Lu<sub>2</sub>RhIr in Fm-3m; DFT-r2SCAN; calculated E<sub>gap</sub> 0.00 eV
avogadrite (potassium fluoborate); r²SCAN+rVV10; ΔH<sub>f</sub> -3.29 eV/atom; vs experiment: formation enthalpy -1887 kJ/mol (single crystal, 298 K, reaction calorimetry)
Y<sub>2</sub>SiI in R-3m; DFT-r2SCAN; cell volume per atom 28.6 A^3/atom
EuOs4Sb12 in Im-3; DFT-r2SCAN; density ρ 9.58 g/cm³; signed distance to the hull of all other phases (positive above) -17 meV atom⁻¹; E<sub>coh</sub> per atom 4.04 eV/atom; density of states at the Fermi energy 0.78 per eV per atom
1T-ZrS2 in P-3m1; r²SCAN+rVV10; ΔH<sub>f</sub> -1.80 eV/atom; vs experiment: formation enthalpy -135.3 kcal/mol (298 K)
SrHgBiH in P3m1; DFT-r2SCAN; ΔH<sub>f</sub> -0.47 eV/atom
K2Ti2O5 in C2/m; DFT-r2SCAN; density ρ 3.01 g/cm³; signed distance to the hull of all other phases (positive above) 0 meV atom⁻¹; E<sub>coh</sub> per atom 5.72 eV/atom
double perovskite barium lutetium tantalate; r²SCAN, harmonic; lowest Γ-point optical phonon frequency (r2SCAN, negative if imaginary) -7 cm-1; largest vibrational wavenumber at the Brillouin-zone centre (r2SCAN, LO shift omitted) 825 cm-1; ω<sub>min</sub> at cell-doubling q-points (r2SCAN, negative if imaginary) 78 cm-1; maximum phonon frequency (r2SCAN) 825 cm-1; octahedral rotation mode frequency (r2SCAN, negative means imaginary) -7 cm-1
Hg<sub>3</sub>PCl<sub>3</sub> in P-3m1; r²SCAN+rVV10; cell volume per atom 26.2 A^3/atom
NaTaMoO<sub>6</sub> in R3; DFT-HSE06; calculated E<sub>gap</sub> 3.39 eV
Hf<sub>2</sub>CSe MAX phase; phonons alone in PBEsol, at 300 K; electron mean free path at 300 K 26.2 nm
PbLaAlTiO<sub>6</sub> in R3; DFT-HSE06; calculated E<sub>gap</sub> 3.75 eV
CsKTlAsS3 in P1; DD-r²SCANH with spin-orbit coupling; smallest vertical gap relative to the band gap E<sub>g</sub>, both from DD-r2SCANH 0.09 eV
ζ-Nb<sub>4</sub>C<sub>3</sub>; r²SCAN+rVV10; maximum plasma frequency over all directions 3.90 eV; plasma frequency spread Δω<sub>p</sub> (max − min) 1.43 eV
BaZnOS (barium zinc oxysulfide) in Cmcm; the Bethe-Salpeter equation (on r²SCAN's bands); Bethe-Salpeter binding energy E<sub>b</sub> of the first singlet exciton 0.167 eV; splitting between the lowest singlet and the first non-dark singlet 0.000 meV; singlet–triplet energy gap ΔE<sub>ST</sub> 17.1 meV
CuSe<sub>2</sub>Br in P2<sub>1</sub>/c; DD-r²SCANH with spin-orbit coupling; calculated E<sub>gap</sub> 1.86 eV
Re4Tc in R-3m; DFT-r2SCAN; net spin moment 0.00 μ_B/atom
Th<sub>2</sub>SbN<sub>2</sub> in I4/mmm; r²SCAN+rVV10; cell volume per atom 22.5 A^3/atom; vs experiment: volume 22.25 Å³/atom (diffraction)
Al<sub>3</sub>BS<sub>6</sub> in P1; DFT-r2SCAN; ΔH<sub>f</sub> -1.01 eV/atom
Li2Ca3AgSb3 in Amm2; r²SCAN, averaged at 300 K; average effective mass of holes 0.28 mₑ
LaY in Pmmn; DFT-r2SCAN; cell volume per atom 35.2 A^3/atom
Sc2NS in P63/mmc; DFT-r2SCAN; minimum over directions of the r2SCAN phonon-limited resistivity ρ at 300 K 19.27 micro-ohm cm; ρ<sub>max</sub>/ρ<sub>min</sub> over crystal directions in r2SCAN 8.29; ρ<sub>ph</sub>(77 K) from Ziman's resistivity formula 1.38 micro-ohm cm; temperature coefficient of the phonon-limited resistivity at 300 K in r2SCAN 0.45 % per K; electron transport lifetime τ<sub>tr</sub> at 300 K (Drude model, r2SCAN) 12.1 fs; intraband plasma energy at the r2SCAN level 3.85 eV
La<sub>2</sub>LuTl in P4/mmm; DFT-r2SCAN; cell volume per atom 30.5 A^3/atom
AuScO<sub>2</sub> in P6<sub>3</sub>/mmc; DFT-r2SCAN; cell volume per atom 13.8 A^3/atom